marcasite-type RuN2 / MS-B86bl / density of electronic states g(E) within roughly 0.4 eV on either side of the Fermi level: 0.426 states/eV per atom
Sc6AsPS4 in Pmmm, orthorhombic, 1 + 1 superlattice / r²SCAN / mean separation ⟨d⟩ between phosphorus and its 6 closest neighbors: 2.607 Å
CrMoCN in P-3m1, trigonal / PET-OMat-S (machine-learned potential) / bulk modulus B_0: 361 GPa
ScInNb2O8 in P2, monoclinic, 1 + 1 superlattice / HSE / formation energy from the elements: -2.71 eV/atom
AlSe in I4/mmm, tetragonal / PET-OMAD-S (machine-learned potential) / formation energy from the elements: -0.58 eV/atom
Ti2GaC MAX phase in P6_3/mmc, hexagonal / MS2 / density of electronic states g(E) within roughly 0.4 eV on either side of the Fermi level: 0.364 states/eV per atom
TaS2 in R-3m / MS-B86bl / theoretical band gap: 0.00 eV
1T-CrTe2 in P-3m1 / LDA / formation energy from the elements: -0.10 eV/atom
Mn3Fe3Co2 in Pmm2, 1 + 1 superlattice / PET-OMat-S (machine-learned potential) / formation energy from the elements: 0.00 eV/atom
Li2MnBr2Cl2 in Cmmm, 1 + 1 superlattice / HISS / max. atomic spin moment m_s: 4.631 μ_B
HfPb2 in Cmcm / r²SCAN / crystal density: 13.13 g/cm³ / mean nearest-neighbour (NN) spacing: 3.096 Å / a-axis length: 4.295 Å / b: 15.81 Å / c: 4.418 Å / mean separation ⟨d⟩ between lead and its 12 closest neighbors: 3.311 Å
Ta3Ti3WIr5 in Cmmm, orthorhombic, 2 + 2 superlattice / r²SCAN / density of electronic states g(E) within roughly 0.4 eV on either side of the Fermi level: 0.675 states/eV per atom
BaLiAs in Cmcm, orthorhombic / PET-MAD-S 1.6 (machine-learned potential) / modulus of rigidity (Hill average): 18.20 GPa / Young's modulus (Voigt–Reuss–Hill average): 45.23 GPa / maximum phonon frequency at Γ (simulation cell): 609.0 1/cm / VRH Poisson's ratio: 0.243 / aggregate compressional wave velocity V_P: 3.720 km/s / polycrystalline transverse sound velocity: 2.168 km/s
ScInN2 in Cmmm, orthorhombic, 1 + 1 superlattice / GGA-PBEsol / theoretical band gap: 1.40 eV
delafossite CuGaO2 in R-3m / GGA-PBEsol / formation energy from the elements: -1.38 eV/atom
SrGeN in P4/nmm, tetragonal / GGA-PBEsol / density of electronic states g(E) within roughly 0.4 eV on either side of the Fermi level: 0.191 states/eV per atom / modulus of rigidity (Hill average): 34.91 GPa / Young's modulus (Voigt–Reuss–Hill average): 90.21 GPa / elastic constant C11: 99.62 GPa / elastic constant C12: 59.07 GPa / elastic constant C13: 28.08 GPa
InGaP2 in P3m1, trigonal, 3 + 3 superlattice / GGA-PBEsol / modulus of rigidity (Hill average): 39.07 GPa / Young's modulus (Voigt–Reuss–Hill average): 99.51 GPa / VRH Poisson's ratio: 0.274 / empirically estimated Vickers hardness: 5.899 GPa / aggregate compressional wave velocity V_P: 5.272 km/s / polycrystalline transverse sound velocity: 2.943 km/s
TaNbAu8Ag2 in P4/mmm, tetragonal, 2 + 2 superlattice / GGA-PBEsol / formation energy from the elements: -0.09 eV/atom
ScWFe in Imma, orthorhombic / r²SCAN (remark: doubtful) / formation energy from the elements: 0.06 eV/atom
Ti6TlInN2 in P4/mmm, 2 + 2 superlattice / r²SCAN / crystal density: 7.145 g/cm³ / mean nearest-neighbour (NN) spacing: 2.256 Å / a-axis length: 4.230 Å / c: 16.48 Å / mean separation ⟨d⟩ between indium and its 12 closest neighbors: 2.954 Å / mean separation ⟨d⟩ between thallium and its 12 closest neighbors: 2.976 Å
IrSeF in P3m1, trigonal / mTASK / theoretical band gap: 2.02 eV
L21 TaNi2Al / RPA@PBEsol (remark: doubtful: it includes the strain energy of another functional's geometry) / formation energy from the elements: -0.42 eV/atom
ZrTiPt2Si4 in C2/m, monoclinic, 2 + 2 superlattice / LDA (remark: doubtful: it includes the strain energy of another functional's geometry) / formation energy from the elements: -0.78 eV/atom
ceria (CeO2) in Fm-3m / r2SCAN+D3(BJ)-ATM / theoretical band gap: 2.22 eV; vs observed: band gap 3.2 eV (approximate value)
gamma'-MoC in P63/mmc / GGA-PBEsol / a-axis length: 2.892 Å / c: 11.31 Å / crystal density: 8.750 g/cm³ / mean nearest-neighbour (NN) spacing: 2.181 Å / mean separation ⟨d⟩ between molybdenum and its 6 closest neighbors: 2.188 Å; vs observed: a = 2.932, c = 10.97 Å (γ', TiP type, probably stabilised by oxygen or other impurities); MoC (phase not stated): density 8.88 g/cm³ (X-ray)
rutile SnO2 / r²SCAN / volume per atom: 12.1 Å^3/atom; vs observed: volume 11.91 Å³/atom (diffraction)
Fe2TiSi in Fm-3m, cubic / HSE / crystal density: 7.019 g/cm³ / mean nearest-neighbour (NN) spacing: 2.434 Å / a-axis length: 5.621 Å / mean separation ⟨d⟩ between silicon and its 8 closest neighbors: 2.434 Å; vs observed: Fe2TiSi (Fm-3m): a = 5.72 Å (film, X-ray diffraction)
Ca2PdIrIn in Pmmn, orthorhombic, 2 + 2 superlattice / GGA-PBEsol / formation energy from the elements: -0.57 eV/atom
NbIr3 in P6_3/mmc, hexagonal / LAK (remark: doubtful: it includes the strain energy of another functional's geometry) / formation energy from the elements: -0.71 eV/atom
CoNiPdInSb in Pmc2_1, orthorhombic, 2 + 2 superlattice / GGA-PBEsol (remark: doubtful) / max. atomic spin moment m_s: 0.282 μ_B
KNaCd2Sb2 in P-3m1, trigonal / SCAN / density of electronic states g(E) within roughly 0.4 eV on either side of the Fermi level: 0.087 states/eV per atom
CsRbCd2SbBi in Pma2, orthorhombic, 2 + 2 superlattice / HSE / theoretical band gap: 0.00 eV